* Mn3Pd (space group Immm), (111) surface: r²SCAN surface energy γ 1.5 J/m2
* KLiMgTe2 (space group I-4m2): r²SCAN+rVV10 B0 22 GPa
* LaCuZrN2 (space group P2_1/m): r²SCAN magnetic moment per atom 0.0 μB per atom
* NiHf2O5 (space group P2_1/c): r²SCAN+U largest site-resolved magnetic moment 1.66 μB, magnetization 0.00 T, magnetic energy difference ΔE = E_other − EFM (lowest-energy other order) -55 meV per magnetic atom
* In2NbO3 (space group P2): r²SCAN magnetic moment per atom 0.0 μB per atom
* LaV3O6 (space group Cmcm): r²SCAN+U formation enthalpy -2.8 eV per atom
* CoBr2 (space group Pnma): r²SCAN+rVV10 crystallographic density Dx 5.13 g/cm³, decomposition energy ΔEd (compound minus competing phases) 25 meV/atom, atomisation energy per atom 3.23 eV per atom; vs measured: CoBr2 (P-3m1): cohesive energy = 3.1 eV per atom; CoBr2 (hexagonal, P-3m1): density = 4.909 g/cm³ (298 K)
* Sc7HfO4N4 (space group P4/mmm): r²SCAN formation enthalpy -2.7 eV per atom
* VPd6Ag (space group Fm-3m): r²SCAN largest site-resolved magnetic moment 2.08 μB, magnetization 0.16 T, abs((N_↑ − N_↓)/(N_↑ + N_↓)) at EF 49 %, magnetic energy difference ΔE = E_other − EFM (lowest-energy other order) 11 meV per magnetic atom
* PaTiN3 (space group Pnma), (100) surface plane: r²SCAN ionization potential 5.1 eV
* Sn2MoO7 (space group Ibam): r²SCAN+rVV10 magnetic moment per atom 0.0 μB per atom
* K2NiF4-type Ca2SiO4 (space group I4/mmm): r²SCAN magnetic moment per atom 0.0 μB per atom
* Ti2Pt3Ag (space group Pma2): r²SCAN average volume per atom 16 Å³/atom
* TaNbSi2N6 (space group P21): r²SCAN magnetic moment per atom 0.0 μB per atom
* MgBeSe2 (space group I-42d): the RPA on formation and cohesion (on r²SCAN's orbitals) RPA cohesive energy 3.56 eV per atom, RPA formation energy -1.24 eV per atom
* PdHf2O5 (space group P2_1/c): r²SCAN formation enthalpy -2.9 eV per atom
* Sc4CoPd3Sb4 (space group P-43m), double counting: fixed, bands: pbesol, kelvin: 600: PBEsol+DMFT at 600 K with a fixed double counting, paramagnetic Eg (DMFT, paramagnetic) 0.0 eV, m*/m_band (DMFT) 1.24, DMFT Sommerfeld coefficient per mole of formula units 20.2 mJ/(mol K²), largest screened local moment along one axis from paramagnetic DMFT 0.33 μB, max. local √⟨m_z²⟩ (DMFT) 1.38 μB
* W2NiCu (space group Pbcm): r²SCAN average volume per atom 14 Å³/atom
* Sr3SnOS4 (space group Pca21): PET-MAD, harmonic, on a structure that the potential relaxed and DFT didn't frequency of the softest zone-centre optic mode with a machine-learning interatomic potential (negative when imaginary) 52 cm^-1, MLIP highest zone-center phonon frequency without the non-analytical correction 639 cm^-1, minimum phonon frequency over cell-doubling q-points with a machine-learned interatomic potential (negative values denote imaginary frequencies) 34 cm^-1, most negative phonon frequency (MLIP, 0 if no imaginary modes) 0 cm^-1, MLIP maximum phonon frequency 642 cm^-1, average phonon frequency from a machine-learning interatomic potential 194 cm^-1
* CoAs2 (space group Pa-3): a Pourbaix diagram (r²SCAN, with tabulated energies of ions and oxides) worst-case fractional loss of atoms except O and H by dissolution or volatilisation at pH 0 for potentials from −0.2 to 0.2 V 100 %, volume ratio of oxygen-containing solid products to the parent phase at its least stable potential between −0.2 and 0.2 V at pH 0 0.00, maximum Pourbaix decomposition energy at pH 0 from −0.2 to 0.2 V 0.66 eV per atom
* MnRh3Sb4 (space group Pm): r²SCAN+rVV10 formation enthalpy -0.4 eV per atom
* LaCr3Sn (space group Pmma): r²SCAN crystallographic density Dx 6.68 g/cm³, decomposition energy ΔEd (compound minus competing phases) 91 meV/atom, atomisation energy per atom 3.81 eV per atom, electronic density of states at the Fermi level N(EF) 0.27 per eV per atom
* MnGaB (space group Cmcm): r²SCAN crystallographic density Dx 6.86 g/cm³, decomposition energy ΔEd (compound minus competing phases) 157 meV/atom, atomisation energy per atom 4.24 eV per atom, electronic density of states at the Fermi level N(EF) 0.27 per eV per atom
* WN2O7 (space group P-1): r²SCAN+rVV10 crystallographic density Dx 4.15 g/cm³, decomposition energy ΔEd (compound minus competing phases) 31 meV/atom, atomisation energy per atom 4.84 eV per atom
* NiFe2O4 (space group Pmma): r²SCAN+U crystallographic density Dx 5.26 g/cm³; vs measured: NiFe2O4 (spinel, Fd-3m): density = 5.38 g/cm³ (298 K)
* Co7H (space group R-3m): PBEsol+DMFT at 600 K with a fixed double counting, paramagnetic Eg (DMFT, paramagnetic) 0.0 eV, m*/m_band (DMFT) 2.10, DMFT Sommerfeld coefficient per mole of formula units 94.8 mJ/(mol K²), max. local √⟨m_z²⟩ (DMFT) 1.63 μB, largest screened local moment along one axis from paramagnetic DMFT 0.80 μB
* Ti2VCoZnSi (space group Cmcm): r²SCAN (remark: the magnetic order is undecided) largest site-resolved magnetic moment 1.49 μB, magnetization 0.02 T, abs((N_↑ − N_↓)/(N_↑ + N_↓)) at EF 1 %, magnetic energy difference ΔE = E_other − EFM (lowest-energy other order) -11 meV per magnetic atom
* IrWO5 (space group P-1): r²SCAN+rVV10 (remark: the magnetic order is undecided) magnetic moment per atom 0.0 μB per atom
* ZrGeSiO6 (space group P312): r²SCAN magnetic moment per atom 0.0 μB per atom
* KNb6Te8 (space group P-3): r²SCAN+rVV10 average volume per atom 25 Å³/atom
* CuIrO2 (space group P-1): r²SCAN average volume per atom 11 Å³/atom
* BaCr2SnS5 (space group C2/m): r²SCAN crystallographic density Dx 3.97 g/cm³, decomposition energy ΔEd (compound minus competing phases) 105 meV/atom, atomisation energy per atom 4.17 eV per atom